Calculated properties

formula; space group; method; remark; result; expt.
NaAgCl3; Cc; HSEsol; -; "largest atomic moment 0.32 μB; magnetisation 0.00 T"; -
CaCoC; P42/mmc; r²SCAN; -; "largest atomic moment 1.67 μB; magnetisation 0.00 T; size of the spin polarisation at Fermi level 0.0 %; lead of parallel spins over the best other order -131 meV per magnetic atom"; -
CrTiCl3F3; C2/c; r2SCAN+U; -; "largest atomic moment 2.48 μB; magnetisation 0.27 T; lead of parallel spins over the best other order 6.1 meV per magnetic atom"; -
rubidium copper chloride RbCuCl3; C2/c; r²SCAN; -; "largest atomic moment 0.58 μB; magnetisation 0.00 T; lead of parallel spins over the best other order -4 meV per magnetic atom"; -
magnesium manganese silicide MgMnSi; P4/nmm; r²SCAN; -; "largest atomic moment 3.57 μB; magnetisation 0.00 T; size of the spin polarisation at Fermi level 0.0 %; lead of parallel spins over the best other order -139 meV per magnetic atom"; -
K4MnO3I2; C2/m; r2SCAN+rVV10; -; "largest atomic moment 2.40 μB; magnetisation 0.00 T; lead of parallel spins over the best other order -166 meV per magnetic atom"; -
vanadium technetium chloride VTcCl6; R3; r2SCAN+U; -; "largest atomic moment 2.35 μB; magnetisation 0.00 T; lead of parallel spins over the best other order -52 meV per magnetic atom"; -
niobium palladium phosphide NbPdP8; P-1; r²SCAN; -; "largest atomic moment 0.85 μB; magnetisation 0.00 T; size of the spin polarisation at Fermi level 0.0 %; lead of parallel spins over the best other order -32 meV per magnetic atom"; -
Zr2FeCoSb2; P-4m2; r²SCAN; -; "largest atomic moment 1.73 μB; magnetisation 0.00 T; size of the spin polarisation at Fermi level 0.0 %; lead of parallel spins over the best other order -21 meV per magnetic atom"; -
Cr2S3; Pbcn; r²SCAN; -; "largest atomic moment 2.79 μB; magnetisation 0.84 T; lead of parallel spins over the best other order 33.3 meV per magnetic atom"; Cr2S3 (β, R-3): ordered moment = 1.82 μB (for Cr, 4.2 K, Cr III site)
cadmium manganese sulfide Cd3MnS4; P3m1; r²SCAN; -; "largest atomic moment 4.23 μB; magnetisation 0.00 T; lead of parallel spins over the best other order -68 meV per magnetic atom"; -
GdScO3; Pnma; r²SCAN; -; "largest atomic moment 6.85 μB; magnetisation 0.00 T; lead of parallel spins over the best other order -2 meV per magnetic atom"; -
RbMn2AlO6; P-31c; r2SCAN+rVV10; the magnetic order is undecided; "largest atomic moment 2.54 μB; magnetisation 0.50 T; lead of parallel spins over the best other order 0.0 meV per magnetic atom"; -
perovskite KNiF3; -; GGA-PBE; -; "largest atomic moment 1.56 μB; magnetisation 0.00 T; lead of parallel spins over the best other order -187 meV per magnetic atom"; ordered moment = 1.9 μB (perovskite, for Ni, neutron diffraction)
CoPt2Be; P4/mmm; GGA-PBE; -; "largest atomic moment 2.05 μB; magnetisation 0.56 T; size of the spin polarisation at Fermi level 42 %; lead of parallel spins over the best other order 35 meV per magnetic atom"; -
potassium vanadium fluoride KVF3; P63/mmc; r2SCAN+U; -; "largest atomic moment 2.20 μB; magnetisation 0.00 T; lead of parallel spins over the best other order -95.8 meV per magnetic atom"; -
NaCaVF5; C2/m; r2SCAN+U; -; "largest atomic moment 2.23 μB; magnetisation 0.00 T; lead of parallel spins over the best other order -56.9 meV per magnetic atom"; -
MoBrF2; Immm; r2SCAN+rVV10; -; "largest atomic moment 1.68 μB; magnetisation 0.43 T"; -
FeAsSe; P213; r²SCAN; -; "largest atomic moment 1.52 μB; magnetisation 0.00 T; lead of parallel spins over the best other order -28.2 meV per magnetic atom"; -
elpasolite K2NaVF6; -; r2SCAN+U; the magnetic order is undecided; "largest atomic moment 1.53 μB; magnetisation 0.16 T; lead of parallel spins over the best other order 0.0 meV per magnetic atom"; -
magnesium iron selenide MgFe2Se4; I-4; r2SCAN+rVV10; -; "largest atomic moment 3.46 μB; magnetisation 0.00 T; lead of parallel spins over the best other order -469 meV per magnetic atom"; -
titanium hydride TiH3; Fm-3m; r²SCAN; -; "largest atomic moment 0.34 μB; magnetisation 0.27 T; size of the spin polarisation at Fermi level 11 %; lead of parallel spins over the best other order 6 meV per magnetic atom"; -
hafnium cobalt hydride HfCoH6; C2/c; r²SCAN; -; "largest atomic moment 0.65 μB; magnetisation 0.22 T; size of the spin polarisation at Fermi level 98 %; lead of parallel spins over the best other order 16 meV per magnetic atom"; -
iron vanadium oxide FeV2O4; Fd-3m; r2SCAN+U; -; "largest atomic moment 3.32 μB; magnetisation 0.00 T"; saturation moment per atom = 0.151 μB (spinel, 4 K)
MnSi2P4; Cm; GGA-PBE; -; "largest atomic moment 1.02 μB; magnetisation 0.10 T; size of the spin polarisation at Fermi level 99 %; lead of parallel spins over the best other order 34 meV per magnetic atom"; -
manganese fluoride Mn3F8; C2/m; r2SCAN+U; -; "largest atomic moment 4.14 μB; magnetisation 0.00 T; lead of parallel spins over the best other order -8 meV per magnetic atom"; -
ordered Rb0.5Li0.5FeO2; Pma2; r²SCAN; -; "largest atomic moment 3.49 μB; magnetisation 0.00 T; lead of parallel spins over the best other order -437 meV per magnetic atom"; -
lutetium iron oxide LuFe2O4; R-3m; r2SCAN+U+rVV10; -; "largest atomic moment 3.63 μB; magnetisation 0.00 T; size of the spin polarisation at Fermi level 0.0 %; lead of parallel spins over the best other order -13 meV per magnetic atom"; saturation moment per atom = 0.4143 μB (charge-ordered layered rhombohedral-derived, magnetisation)
CsMoCl4; Cmcm; r2SCAN+U+rVV10; -; "largest atomic moment 2.11 μB; magnetisation 0.00 T; lead of parallel spins over the best other order -32 meV per magnetic atom"; -
Mg4Mn5(AsO4)6; Pc; r2SCAN+U; the magnetic order is undecided; "largest atomic moment 4.28 μB; magnetisation 0.12 T; lead of parallel spins over the best other order -6 meV per magnetic atom"; -
lithium vanadium oxide LiV3O6; R-3; r²SCAN; -; "largest atomic moment 1.23 μB; magnetisation 0.49 T; size of the spin polarisation at Fermi level 100 %; lead of parallel spins over the best other order 33.7 meV per magnetic atom"; -
copper nickel oxide Cu3Ni4O7; R3; r²SCAN; -; "largest atomic moment 1.55 μB; magnetisation 0.00 T"; -